DFT (LDA) run on beta-cristobalite SiO₂ [I4̄2d], ε_biax = +1% in the (001) plane finished: atomic volume = 13.2 Å3/atom [experiment: unstrained SiO2 (P3221): volume 12.55 Å³/atom (diffraction)]
DFT-PBEsol run on wulfenite (PbMoO₄) [I4₁/a] finished: atomic volume = 14.7 Å3/atom [experiment: volume 14.88 Å³/atom (diffraction)]
DFT-r2SCAN run on LuAuSn [P6₃mc] finished: atomic volume = 22.7 Å3/atom [experiment: LuAuSn (F-43m): volume 23.58 Å³/atom (diffraction)]
PET-MAD-S 1.6 (machine-learned potential) run on L12-ordered Au₃Cu finished: atomic volume = 16.3 Å3/atom [experiment: volume 15.76 Å³/atom (diffraction)]
DFT (LDA) run on Cr3Si-type Nb₃Sb, at a pressure of 6 GPa finished: atomic volume = 17.3 Å3/atom [experiment: Nb3Sb (Pm-3n) at ambient pressure: volume 18.19 Å³/atom (diffraction)]
DFT (LDA) run on rocksalt NaBr [Fm3̄m] finished: atomic volume = 24.1 Å3/atom [experiment: volume 26.64 Å³/atom (diffraction)]
PET-MAD-S 1.6+D3(BJ) (machine-learned potential) run on alpha-LiAlO₂ finished: atomic volume = 7.8 Å3/atom [experiment: LiAlO2 (P41212): volume 10.43 Å³/atom (345 K, diffraction)]
PET-OMAD-S (machine-learned potential) run on Zr2N2S [P-3m1], at 2 GPa finished: atomic volume = 14.0 Å3/atom [experiment: Zr2N2S (P-3m1) at ambient pressure: volume 14.43 Å³/atom (diffraction)]
SevenNet-0 (machine-learned potential) run on rocksalt LuS finished: atomic volume = 19.5 Å3/atom [experiment: volume 18.85 Å³/atom (diffraction)]
DFT-r2SCAN run on Zr₃Al [Pm3̄m], at a pressure of 2 GPa finished: atomic volume = 20.6 Å3/atom [experiment: Zr3Al (Pm-3m) at ambient pressure: volume 21.18 Å³/atom (diffraction)]
DFT (LDA) run on CaSi₂ [I4/mmm] finished: atomic volume = 21.9 Å3/atom [experiment: CaSi2 (P-3m1): volume 22.25 Å³/atom (diffraction)]
PET-OMat-S (machine-learned potential) run on NbWSi₄ [Cmmm] finished: atomic volume = 14.2 Å3/atom
DFT-r2SCAN run on AlB2-type ZrB₂ finished: atomic volume = 10.3 Å3/atom [experiment: volume 10.18 Å³/atom (diffraction)]
DFT-PBEsol run on BaAlGeH [P3m1], ε_biax = +2% in the (0001) plane finished: atomic volume = 21.2 Å3/atom [experiment: unstrained BaAlGeH (P3m1): volume 21.32 Å³/atom (300 K, diffraction)]
DFT-r2SCAN run on LiGa [Fd3̄m] finished: atomic volume = 14.7 Å3/atom [experiment: volume 14.67 Å³/atom (diffraction)]
SevenNet-0 (machine-learned potential) run on AlSb [F4̄3m], -3% [110] uniaxial strain finished: atomic volume = 29.9 Å3/atom [experiment: unstrained AlSb (F-43m): volume 28.86 Å³/atom (diffraction)]
DFT-PBEsol run on cubic KZnF₃ finished: atomic volume = 13.4 Å3/atom [experiment: volume 13.29 Å³/atom (diffraction)]
DFT-PBE run on HfMg2B6 [R-3m] finished: atomic volume = 9.8 Å3/atom
r2SCAN+rVV10 run on NaTlSe2 [R-3m] finished: atomic volume = 24.9 Å3/atom
MS2 run on hcp Cd [P6₃/mmc] finished: atomic volume = 20.9 Å3/atom [experiment: volume 21.59 Å³/atom (diffraction)]
PET-OMAD-S (machine-learned potential) run on YRh₃Al [Pm3̄m] finished: atomic volume = 17.6 Å3/atom
PET-OMAD-S+D3(BJ) (machine-learned potential) run on InAlN2 [R3m], -3% biaxial strain in the (0001) plane finished: atomic volume = 12.1 Å3/atom
DFT-PBEsol run on rocksalt ScAs, at a pressure of 8 GPa finished: atomic volume = 18.4 Å3/atom [experiment: ScAs (Fm-3m) at ambient pressure: volume 20.39 Å³/atom (diffraction)]
PET-OMAD-S (machine-learned potential) run on half-Heusler MgCuBi [F4̄3m] finished: atomic volume = 21.2 Å3/atom
GFN1-xTB (tight binding) run on zincblende AlAs, ε_biax = -2.25% in the (001) plane finished: atomic volume = 21.3 Å3/atom [experiment: unstrained AlAs (F-43m): volume 22.67 Å³/atom (diffraction)]
DFT-PBEsol run on Nb₂CAs MAX phase [P6₃/mmc] finished: atomic volume = 14.0 Å3/atom
DFT (LDA) run on Cd₂BeSe₃ [I4̄m2] finished: atomic volume = 23.1 Å3/atom
SCAN run on cubic LaH₃ finished: atomic volume = 10.7 Å3/atom
EAM (force field) run on CuAl [P3m1] finished: atomic volume = 14.4 Å3/atom [experiment: CuAl (C2/m): volume 14.03 Å³/atom (diffraction)]
DFT-r2SCAN run on HfTaNb₂C₄ [P4/mmm] finished: atomic volume = 11.5 Å3/atom
PET-OMAD-S+D3(BJ) (machine-learned potential) run on HfTiO₄ [I4₁/amd] finished: atomic volume = 11.8 Å3/atom
revPBE run on CaCuS₂ [P4/mmm] finished: atomic volume = 20.7 Å3/atom